Simulation summary

spinel HgAl₂S₄, at a temperature of 600 K; r²SCAN; cutoff frequency for 50% of the phonon heat transport in 100 nm grains 123 cm^-1; cutoff frequency for 90% of the phonon heat transport in 100 nm grains 243 cm^-1
SrCaSeS in R3m, No. 160; r²SCAN; ordinary refractive index 2.169; refractive index for light polarized along the c axis 2.167
Ag₃Rh(PO₄)₂ in C2/m, No. 12, electrons; HSE06+SOC; largest ratio of power factor to scattering time at 300 K with a thermopower of at least 100 μV/K in magnitude 3.1 ×10¹⁰ W/(m K² s)
CuAlTeSe in I2₁2₁2₁, No. 24; r²SCAN (remark: signs depend on the cell's orientation); linear EO (Pockels) coefficient r41 -1.23 pm/V; linear EO (Pockels) coefficient r52 -1.11 pm/V; linear EO (Pockels) coefficient r63 -0.98 pm/V
GeRuSe in Pmn2₁, No. 31, electrons; HSE06+SOC; maximum power factor per unit relaxation time (PF/τ) at 300 K 8.0 ×10¹⁰ W/(m K² s); maximum power factor per unit relaxation time (PF/τ) at 600 K 24 ×10¹⁰ W/(m K² s); maximum power factor per unit relaxation time (PF/τ) at 900 K 45 ×10¹⁰ W/(m K² s)
TlBS3 in P21/c; r²SCAN; 1D u_rms(Tl) at 0 K 0.053 angstrom; 1D u_rms(B) at 0 K 0.061 angstrom; 1D u_rms(S) at 0 K 0.058 angstrom
Sr₂ZnGe₂O₇ melilite, at a temperature of 300 K; r²SCAN; intragranular κ_lat along the a axis (grain size 100 nm) 1.1 W/(m K); κL along b in a single 100 nm grain 1.1 W/(m K); intragrain lattice thermal conductivity along c for a grain size of 100 nm 0.87 W/(m K)
LiNbO3-type magnesium metastannate; r²SCAN (remark: without LO-TO splitting); highest optical phonon frequency at Γ 699 cm^-1
ZrRhAs in F-43m, No. 216, at a temperature of 300 K; r²SCAN; frequency at 50% cumulative lattice thermal conductivity 101 cm^-1; frequency at 90% cumulative lattice thermal conductivity 169 cm^-1
PbCl2-type barium bromochloride in Pnma, No. 62; r²SCAN+rVV10; u_rms(Cl) along a at 298 K 0.159 angstrom; root-mean-square displacement of chlorine atoms along b at 298 K 0.170 angstrom; √⟨u_c²⟩ of Cl at 298 K 0.176 angstrom
antimony(V) oxide in C2/c, No. 15, electrons; HSE06+SOC; Seebeck coefficient at 300 K and a carrier concentration of 1e+18 cm⁻³ -324 μV/K; Seebeck coefficient at 300 K and a carrier concentration of 1e+19 cm⁻³ -144 μV/K; Seebeck coefficient at 300 K and a carrier concentration of 1e+20 cm⁻³ -39 μV/K
BaSrGa₄O₈ in Imm2, No. 44; r²SCAN; frequency of the highest phonon mode 819 cm^-1; highest LO phonon frequency at Γ 819 cm^-1; average phonon frequency 340 cm^-1; Debye temperature from the first moment of the phonon density of states 652 K; largest phonon band gap 48 cm^-1; zero-point energy 63.2 meV per atom
hexagonal zirconium monoxide, electrons; HSE06+SOC; maximum power factor per unit relaxation time (PF/τ) at 300 K 1.0 ×10¹⁰ W/(m K² s); maximum power factor per unit relaxation time (PF/τ) at 600 K 3.1 ×10¹⁰ W/(m K² s); maximum power factor per unit relaxation time (PF/τ) at 900 K 8.0 ×10¹⁰ W/(m K² s)
Mg2CdO3 in Cc, holes; HSE06+SOC; Seebeck coefficient at 600 K and a carrier concentration of 1e+18 cm⁻³ 803 μV/K; Seebeck coefficient at 600 K and a carrier concentration of 1e+19 cm⁻³ 605 μV/K; Seebeck coefficient at 600 K and a carrier concentration of 1e+20 cm⁻³ 407 μV/K; Seebeck coefficient at 600 K and a carrier concentration of 1e+21 cm⁻³ 211 μV/K
β-silver(I) telluride in P2₁/c, No. 14; r²SCAN; theoretical band gap Eg 0.00 eV [expt.: band gap 0.06 eV]
Na₂GeS₃ in P2₁/c, No. 14; r²SCAN; high-frequency dielectric constant 3.94; ε_ion 4.25; optical refractive index 1.99; linear birefringence 0.089; reflectance R (hν < Eg) 0.109; electronic polarizability αe 16.6 Å³ per formula unit
Fe₂Co₃Ge in P-3m1, No. 164; r²SCAN; Fe magnetic moment 3.14 μB
In₄As₃S in I-42m, No. 121; r²SCAN; superconducting gap parameter Δ 0.037 meV; λL 70 nm; superconducting coherence length 2800 nm; electronic heat capacity coefficient renormalised by electron-phonon coupling 6.9 mJ/(K² mol of formula units); spin-summed density of states at the Fermi energy 0.25 per eV per atom; free-carrier plasma frequency 3.4 eV
Cu₂Ga₂TeSe₃ in C2, No. 5, holes; r²SCAN+SOC (remark: The undoped crystal's own electrons and holes change the coefficient by 10 μV/K or more up to 10¹⁸ per cm³ at 600 K and up to 10¹⁹ at 900 K, and the second set's often at heavier doping and lower temperature too. Those values, of which some even have their sign reversed, hang on the gap, and on giving electrons and holes the same relaxation time. r2SCAN usually makes a gap too narrow. HSE06 gives these bands a gap of 1.22 eV); Seebeck coefficient at 300 K and a carrier concentration of 1e+18 cm⁻³ 458 μV/K; Seebeck coefficient at 300 K and a carrier concentration of 1e+19 cm⁻³ 274 μV/K; Seebeck coefficient at 300 K and a carrier concentration of 1e+20 cm⁻³ 133 μV/K; Seebeck coefficient at 300 K and a carrier concentration of 1e+21 cm⁻³ 59 μV/K
ZnInAsSe in R3m, No. 160; r²SCAN+rVV10; specific heat at constant volume at 298 K 0.284 J g⁻¹ K⁻¹
Na₃LiPb₂O₆ in C2/m, No. 12; r²SCAN; 1D u_rms(Na) at 298 K 0.105 angstrom; 1D u_rms(Li) at 298 K 0.162 angstrom; 1D u_rms(Pb) at 298 K 0.068 angstrom; 1D u_rms(O) at 298 K 0.089 angstrom
vanadium monosulfide in P6₃/mmc, No. 194; r²SCAN; a-axis CTE at 300 K 10.0 10⁻⁶/K; coefficient of linear thermal expansion (CLTE) parallel to b at 300 K 10.0 10⁻⁶/K; axial thermal expansivity αc at 300 K 10.3 10⁻⁶/K
SrPtTeO6 in P312; r²SCAN (remark: signs depend on the cell's orientation); piezoelectric constant e14 -0.06 C/m²; piezoelectric constant e22 -0.24 C/m²
Sr₂BN₂Cl in Pnma, No. 62, electrons; r²SCAN+SOC; Seebeck coefficient at 300 K and a carrier concentration of 1e+18 cm⁻³ -384 μV/K; Seebeck coefficient at 300 K and a carrier concentration of 1e+19 cm⁻³ -196 μV/K; Seebeck coefficient at 300 K and a carrier concentration of 1e+20 cm⁻³ -59 μV/K